First-principles data

We ran DFT-r2SCAN on Ga3AlO6 (R3) (-0.8% biaxial strain in the (0001) plane) and found that its calculated energy gap is 4.3 eV. Experiment gives Al0.5Ga1.5O3 (alloy, monoclinic beta, C2/m) a band gap of 5.15 eV (film, XPS energy loss onset).
We ran DFT-PBE on orthorhombic Ba2 Bi2 Zn1 (Ibam) (-3% (010) biaxial strain) and found that its longest Zn–neighbour distance in the first coordination sphere is 2.861 Å and its strain component in the direction normal to (010) is 1.550 %.
When monoclinic Mo1 Pt2 W1 (Pm) (+4.5% strain applied along the [001] axis) is calculated with DFT-r2SCAN, the DOS near EF (about ±0.2 eV) is 0.720 states/eV per atom, the E(ε) − E(0) is 24.32 meV per atom and the longitudinal stress in uniaxial tension (+) or compression (−) is 9.829 GPa.
When monoclinic Fe1 O2 Zn1 (C2/m) is calculated with DFT (LDA) (remark: not the ground state), the highest spin moment of any atom is 3.370 μ_B.
When cubic Ba1 Ca1 O6 Ti2 (Fm-3m) (-1.5% (111) biaxial strain) is calculated with r2SCAN+SOC (remark: doubtful: the result may have an error that comes from the set-up or the analysis), the hole effective mass (harmonic mean over directions) is 1.168 m0.
When IrCoAl2 (I4/mmm) is calculated with DFT-PBE, the DOS near EF (about ±0.2 eV) is 0.409 states/eV per atom.
We ran DFT-PBEsol on trigonal Hg2 S1 Se1 (P3m1) (remark: without LO-TO splitting) and found that its highest Γ-point phonon frequency is 244 1/cm.
We ran DFT (LDA) on monoclinic Hf1 O4 Ti1 (Pc) and found that its E_form is -3.7 eV per atom. In the lab, Hf1 O4 Ti1 (orthorhombic alpha-PbO2 type, disordered, Pbcn) shows a formation enthalpy of -2034 kJ/mol, or -3.513 eV/atom (powder, 298 K, oxide-melt solution calorimetry with tabulated oxide enthalpies).
When trigonal Al3 As1 N1 P1 (P3m1) (+0.75% strain applied along the [0001] axis) is calculated with PBE+D3, the volume per atom is 18 A^3/atom.
We ran DFT-r2SCAN on hexagonal Li1 Pt1 (P-6m2) and found that its volume per atom is 14 A^3/atom. Experimentally, Li1 Pt1 (P-6m2) has a volume of 13.62 Å³/atom (diffraction).
When tetragonal Al1 Co1 Cu1 Pt1 (P4mm) is calculated with PET-OMat-S (machine-learned potential) (remark: without LO-TO splitting), the highest Γ-point phonon frequency is 304 1/cm.
When tetragonal Bi1 O2 Sc1 Te1 (I4mm) is calculated with DFT-HSE06, the calculated energy gap is 1.1 eV.
When monoclinic Ga2 Ge1 O7 Si1 (Cm) (in the In2GeSiO7 lattice) is calculated with DFT-PBE (remark: doubtful), the hole effective mass (harmonic mean over directions) is 3.101 m0.
When BaSrCu2O4 (Amm2) is calculated with DFT-PBE, the volume per atom is 16 A^3/atom.
When cinnabar HgTe (P3_121) is calculated with PET-MAD-S 1.6 (machine-learned potential) (remark: without LO-TO splitting), the highest Γ-point phonon frequency is 181 1/cm. In experiments on HgTe (zinc blende, F-43m), the highest zone-centre phonon is 116 cm⁻¹ (film, 1.5 K, resonant Raman scattering).
We ran DFT-PBEsol on Zn2SeTe (P3m1) (at 8 GPa) and found that its volume change is -10.50 %.
We ran BLYP on SiGe (I212121) and found that its calculated Eg^dir is 0.897 eV.
We ran PBE+D3(BJ) on In4TeSeS2 (P3m1) (P3m1 order with 12% unlike pairs) and found that its calculated density is 5.180 g/cm^3, its ⟨dNN⟩ is 2.649 Å, its unit-cell edge length a is 4.033 Å and its lattice parameter c is 33.23 Å.
When austenite (Fe) is calculated with DFT-PBE (remark: not the ground state), the average electron speed at the Fermi level is 3.747 10⁵ m/s, the spin polarization P close to the Fermi level is 15.15 %, the arithmetic mean of the Voigt and Reuss shear moduli is 142.2 GPa, the aggregate Young's modulus Y (VRH) is 349.9 GPa, the elastic stiffness coefficient c44 is 187.1 GPa and the highest spin moment of any atom is 1.050 μ_B. In the lab, Fe (Fm-3m) shows a Young's modulus of 120 GPa (austenite (fcc), 1185 K, dynamic technique), a C44 of 77 GPa (fcc, 1428 K) and an ordered moment of 0.7 μB (γ, for Fe, neutron diffraction). In the lab, Fe (Im-3m) shows a shear modulus of 82 GPa (polycrystal, electrolytic).
We ran PET-OMat-S (machine-learned potential) on monoclinic Hg1 Se1 Te7 Zn7 (Pm) and found that its lowest optical phonon frequency at Γ (imaginary shown as negative) is 18.67 1/cm.
When RbCdF3 (Pm-3m) (-2.25% biaxial strain in the (110) plane, other dimensions held) is calculated with WC (remark: doubtful), the hole effective mass (harmonic mean over directions) is 0.910 m0.
We ran GFN1-xTB (tight binding) on Ga3AlP3As (Amm2) (-2.4% uniaxial strain along [100]) and found that its volume per atom is 22 A^3/atom.
When tetragonal O6 Sc1 Sn2 Ta1 (P4/mmm) is calculated with SevenNet-0 (machine-learned potential), the E_form is -2.3 eV per atom.
We ran PET-MAD-S 1.6 (machine-learned potential) on rhombohedral Al1 Cu1 O6 Ti2 (R3) (-1.5% (0001) biaxial strain) and found that its volume per atom is 10 A^3/atom.
When GaS (R3m) (on the lattice of GaSe) is calculated with PBE+D3(BJ) (remark: without LO-TO splitting), the highest Γ-point phonon frequency is 332 1/cm. Measurements on GaS (3-layer polytype, R3m) find a highest zone-centre phonon of 358.7 cm⁻¹ (nanostructure, Raman).
When 2H-InAs is calculated with GFN1-xTB (tight binding), the lowest optical phonon frequency at Γ (imaginary shown as negative) is 14.98 1/cm.
We ran LDA+U on R-phase BiFeO3 (remark: not the ground state) and found that its net magnetization is 1.0 Bohr magnetons per atom. Experiment gives BiFeO3 (perovskite) a saturation moment per atom of 0.01 μB (in a saturating field, 5 K, weak ferromagnetism of canted antiferromagnet, epitaxial film, SQUID magnetometry).
We ran DFT-PBE on rhombohedral Ca1 S2 Sr1 (R-3m) and found that its lowest optical phonon frequency at Γ (imaginary shown as negative) is 123.7 1/cm.
We ran DFT-PBE on monoclinic Fe1 Ni1 P1 (Pm) (ε_biax = +2% in the (010) plane, all other strains zero) and found that its highest spin moment of any atom is 2.102 μ_B and its mean in-plane normal stress in the tension-positive convention is 8.723 GPa.
When monoclinic Hg1 Se2 Zn1 (C2/m) is calculated with DFT (LDA) (remark: doubtful: it includes the strain energy of another functional's geometry), the energy per atom referenced to the P-3m1 structure is 22.37 meV per atom.
We ran DFT-r2SCAN on monoclinic Na2 O15 V6 (Cm) and found that its net magnetization is 0.1 Bohr magnetons per atom.
When cubic Ir1 Mg1 O6 Sr2 (Fm-3m) is calculated with PET-OMat-S (machine-learned potential) (remark: not the ground state), the volume per atom is 13 A^3/atom.